cubic PdCu4Sb (F-43m), +1.12% shear strain between [001] and [110] / HSE06 (remark: without LO-TO splitting) / highest zone-center phonon: 311 cm⁻¹
trigonal Na2NiO2 (P-3m1) / PBEsol (remark: without LO-TO splitting) / highest zone-center phonon: 440 cm⁻¹
BaCaCdO3 (Cmcm) / r2SCAN (remark: without LO-TO splitting) / highest zone-center phonon: 573 cm⁻¹
rhombohedral ScCuS2 (R-3m) / HISS (remark: without LO-TO splitting) / highest zone-center phonon: 440 cm⁻¹
orthorhombic ZrRhNiCu (Pmmm), +4.5% uniaxial strain along [001] / HSE06 (remark: without LO-TO splitting) / highest zone-center phonon: 220 cm⁻¹
pyroxene-type BiGaO3, -2.4% uniaxial strain along [001] / PBEsol (remark: without LO-TO splitting) / highest zone-center phonon: 707 cm⁻¹
rhombohedral fluorine (R-3m), at 4.5 GPa / PBEsol+D3 (remark: without LO-TO splitting) / highest zone-center phonon: 995 cm⁻¹
orthorhombic silver antimony telluride (Pnma) / r2SCAN (remark: without LO-TO splitting) / highest zone-center phonon: 174 cm⁻¹
beta-silver aluminate, +3.6% shear strain between [001] and [010] / PBEsol (remark: without LO-TO splitting) / highest zone-center phonon: 847 cm⁻¹; vs measured: unstrained AgAlO2 (3-layer polytype, R-3m): highest zone-centre phonon = 711 cm⁻¹ (powder, Raman)
cubic Ni2AuGa (Fm-3m) / r2SCAN (remark: without LO-TO splitting) / highest zone-center phonon: 212 cm⁻¹
tetragonal ordered Sc0.2In0.8N (I4/m) / PET-MAD-S 1.6 (machine-learned potential) (remark: without LO-TO splitting) / highest zone-center phonon: 510 cm⁻¹
Hf3ZrS5Te3 (P3m1) / r²SCAN+D3(BJ) (remark: without LO-TO splitting) / highest zone-center phonon: 313 cm⁻¹
Ca3BAsO3 (P63/mmc) / r2SCAN (remark: without LO-TO splitting) / highest zone-center phonon: 1284 cm⁻¹
tetragonal PtGaAgZn (P4mm) / HSE06 (remark: without LO-TO splitting) / highest zone-center phonon: 186 cm⁻¹
monoclinic Pb2ZnO2I2 (C2/m) / rVV10 (remark: without LO-TO splitting) / highest zone-center phonon: 538 cm⁻¹
Nb4B2SnTe (P-6m2) / PBEsol (remark: without LO-TO splitting) / highest zone-center phonon: 637 cm⁻¹